DFT results

According to HSE06@PBE, arsenic(III) selenide (As₂Se₃) (P2₁/c, no. 14) has a theoretical lowest direct bandgap of 1.827 eV. As measured, As2Se3 (phase not stated) has a smallest direct gap of 2.0 eV (single crystal, 300 K, optical absorption).

According to HSE06@PBE, Sb₂SeTe₂ (R3m, no. 160) has a theoretical lowest direct bandgap of 0.243 eV. When Sb2SeTe2 (alloy, R-3m) is measured, the band gap is 0.24 eV (300 K, infrared transmission).

According to HSE06@PBE, KTlCl₂ (101̄0) (P3̄m1, no. 164) (7.5 Å slab) has a theoretical lowest direct bandgap of 4.683 eV.

According to r²SCAN, a sheet of SnBiSbTe4 (C2/m) (1 layer) has a theoretical lowest direct bandgap of 0.901 eV.

According to LDA, Ruddlesden-Popper dibarium stannate (001) (6.6 Å slab) has a theoretical lowest direct bandgap of 2.597 eV.

According to HSE06@PBE, the (010) surface of MgZnO2 (Cm) (5.0 Å film) has a theoretical lowest direct bandgap of 3.817 eV. Experiment gives MgZnO2 (alloy, P63mc) a band gap of 4.5 eV (film).

At the HSE06@PBE level, PbGeSSe (110) (Pmn2₁, no. 31) (7.6 Å slab) shows a theoretical lowest direct bandgap of 1.367 eV.

At the HSE06@PBE level, cubic indium(III) phosphide (110) (F4̄3m, no. 216) (16.8 Å slab) shows a theoretical lowest direct bandgap of 1.448 eV. In the lab, bulk InP (F-43m) shows a band gap of 1.35 eV (300 K).